First-principles data

- LiBaCdInSe$_{4}$ (I$\bar{4}$, no. 82): a fit to the RPA's screening (on r2SCAN's bands) screening wave vector 1.17 Å⁻¹
- Fe2O(PO4) (Pnma): r2SCAN+U theoretical E$_{g}$^dir 1.43 eV
- BiAsO$_{4}$ (P2$_{1}$/m, no. 11): r2SCAN+rVV10 volume per atom 14.4 Å^3/atom [lab value: BiAsO4 (P21/c): volume 13.35 Å³/atom (diffraction)]
- Cu$_{2}$Ta$_{4}$O$_{11}$ (C2/c, no. 15): a fit to the RPA's screening (on r2SCAN's bands) screening wave vector 1.36 Å⁻¹